Simulation summary

compound & symmetry & system & expt. & method & calculated smallest direct gap [eV] \\
\hline
rhombohedral dibismuth triselenide & - & - & band gap = 0.27 eV (tetradymite, 298 K) & PBE0 & 1.107 \\
magnesium cadmium zinc telluride Mg$_2$Cd$_3$ZnTe$_6$ & No. 21 & +0.5% uniaxial strain along [100] & - & HSE06@PBE & 1.980 \\
Mg$_3$Se$_2$Te & No. 156 & - & - & PBEsol & 1.544 \\
gallium aluminum oxide GaAlO$_3$ & No. 8 & -2.25% biaxial strain in the (100) plane, other dimensions held & GaAlO3 (alloy, R-3c): band gap = 6.45 eV (film, XPS energy-loss onset) & PBE0@PBE & 6.236 \\
In2GaP3 & Cm & - & - & GLLB-SC & 1.740 \\
Pb$_5$S$_3$Te$_2$ & No. 166 & +1.6% biaxial strain in the (0001) plane, other dimensions held & - & PBE & 0.688 \\
Ru$_4$GeSi$_3$ & No. 146 & - & - & vdW-DF-cx & 0.276 \\
Ga$_2$SeS & No. 186 & +2% uniaxial strain along [1-100] & - & PBE+D3(BJ) & 1.018 \\
hexagonal GeSb4Te7 & P-3m1 & -0.8% biaxial strain in the (0001) plane & - & rVV10 & 0.171 \\
strontium scandium niobium oxide Sr$_2$ScNbO$_6$ & No. 123 & - & - & r2SCAN & 1.266 \\
scandium aluminum nitride ScAlN$_2$ & No. 123 & -0.8% biaxial strain in the (110) plane & - & PBEsol & 0.531 \\
LiScHfZrO6 & I-4 & - & - & r2SCAN & 3.575 \\
lanthanum bismuth aluminum oxide LaBiAl$_2$O$_6$ & No. 164 & on the lattice of LaYAl2O6 & - & WC & 2.610 \\
GST-124 & - & 2D slab, +1% uniaxial strain along a shortest lattice vector & - & PBE & 0.475 \\
delafossite AgLuO$_2$ & No. 166 & +1% uniaxial strain along [11-20] & - & PBEsol & 2.971 \\
LiCuCl2 & P3m1 & - & - & GW (G₀W₀@LDA) & 3.100 \\